When NaLiBe2As2 (space group P-3m1) is calculated with DFT (PBEsol), the energy of formation is -0.41 eV/atom.
We ran DFT (r2SCAN) on ordered Ga0.2Al0.8N (space group I-4) (at 10 GPa) and found that its lattice constant a is 6.845 Å, its lattice constant c is 4.332 Å, its density is 4.052 g/cm³, its mean distance to the nearest neighbour is 1.868 Å, its shortest distance from N to its first shell of neighbours is 1.860 Å and its longest distance from N to its first shell of neighbours is 1.928 Å.
When VNb2 (space group I4/mmm) is calculated with BEEF-vdW, the bulk modulus is 171 GPa.
We ran SevenNet-l3i5 (machine-learned potential) on Cu2PS4 (space group I-42m) and found that its bulk modulus is 41 GPa.
We ran DFT (PBEsol) on Cs2ZrCl6 (space group P-3m1) and found that its computed band gap is 3.62 eV. Measurements on Cs2ZrCl6 (Fm-3m) find an optical gap of 4.77 eV (nanostructure, UV-visible absorption onset).
We ran GW (G0W0 from HSE06) on CdPbF6 (space group R-3) and found that its computed band gap is 6.00 eV.
When ordered InSb0.25As0.75 (space group Pm-3m) is calculated with DFT (LDA), the bulk modulus is 71 GPa.
We ran DFT (r2SCAN) on ZrNiCu (space group I4mm) (on the lattice of TiNiCu) and found that its computed band gap is 0.00 eV.
When Li3NbSeTe3 (space group R3m) is calculated with AM05, the computed band gap is 0.29 eV.
When ZrIrP (space group F-43m) is calculated with DFT (PBEsol), the volume is 17.8 Å³/atom.
When K2PtTe2 (space group Cmc2_1) is calculated with DFT (PBEsol), the shear modulus (Hill average) is 8.01 GPa, the Young's modulus (Hill average) is 21.63 GPa, the Poisson's ratio (Hill average) is 0.351, the longitudinal speed of sound in a polycrystal is 2.544 km/s and the transverse speed of sound in a polycrystal is 1.220 km/s.
We ran DFT (PBEsol) on Ta2CrFe (space group Fm-3m) (+2% biaxial strain in the (001) plane) and found that its lowest optical phonon at the zone centre (negative if imaginary) is 156.0 cm⁻¹.
We ran r²SCAN+D3(BJ) on Na2PtIBr5 (space group P1) and found that its highest zone-centre vibration of the computed cell is 226.2 cm⁻¹ and its energy of mixing from Na2PtI6 and Na2PtBr6 in the R-3 structure is 2.096 meV/atom.
We ran DFT (PBEsol) on MoVRuC (space group P-3m1) and found that its phonon-limited resistivity at 300 K is 37.0 μΩ cm.
We ran SCAN on TiMnRhGe (space group F-43m) and found that its energy of formation is -0.67 eV/atom.
We ran TPSS on CdMgSTe (space group Pmm2) and found that its volume is 29.4 Å³/atom.
We ran DFT (LDA) on K2TeCl4 (space group I4/mmm) and found that its lowest optical phonon at the zone centre (negative if imaginary) is 46.37 cm⁻¹.
We ran MACE-MPA-0+D3(BJ) (machine-learned potential) on ScSbGa2O6 (space group Pcc2) and found that its volume is 12.7 Å³/atom.
We ran AM05 on Li7TaO6 (space group R3) (-2.4% uniaxial strain along [0001]) and found that its volume is 9.2 Å³/atom.
When MgTaPd6 (space group P4/mmm) is calculated with hybrid DFT (HSE06), the computed band gap is 0.00 eV.
When Ir3Te8 (space group R-3) is calculated with mBEEF, the volume is 24.0 Å³/atom.
We ran DFT (PBEsol) on Ru4As6BiP (space group Cm) (remark: doubtful) and found that its hole mass (harmonic mean over directions) is 0.291 m_e.
We ran DFT (PBEsol) on In2Ga2BAs5 (space group I-4m2) (+4.5% uniaxial strain along [110]) and found that its volume is 23.0 Å³/atom.
When LaY3O8 (space group Cm) is calculated with MACE-MPA-0 (machine-learned potential), the volume is 13.8 Å³/atom.